Simulation summary

Measurements on unstrained MgSiN2 (Pna21) find a static permittivity of 9.5 (powder). We ran DFT (r2SCAN) on orthorhombic magnesium silicon nitride (+2.4% [100] uniaxial strain) and found that its total (electronic + ionic) dielectric constant is 8.
When Cd2Zn2S3Se [Amm2] is calculated with DFT (r2SCAN), the total (electronic + ionic) dielectric constant is 9.
When yttrium niobate [P2/c] is calculated with DFT (PBEsol), the total (electronic + ionic) dielectric constant is 17.
In the lab, SiO2 (phase not stated) shows a static permittivity of 3.9. When silica [Ibam] is calculated with r²SCAN+D3(BJ)-ATM, the total (electronic + ionic) dielectric constant is 4.
We ran DFT (r2SCAN) on Rb2TlInO4 [P2/m] and found that its total (electronic + ionic) dielectric constant is 12.
We ran DFT (PBEsol) on AgAlO2 [Pna21] (+3% uniaxial strain along [001]) (remark: doubtful) and found that its total (electronic + ionic) dielectric constant is 10.
We ran DFT (PBEsol) on CdZn5STe2Se3 [Cm] (remark: doubtful) and found that its total (electronic + ionic) dielectric constant is 11.
When CsCuClI [Cmcm] is calculated with DFT (PBEsol), the total (electronic + ionic) dielectric constant is 7.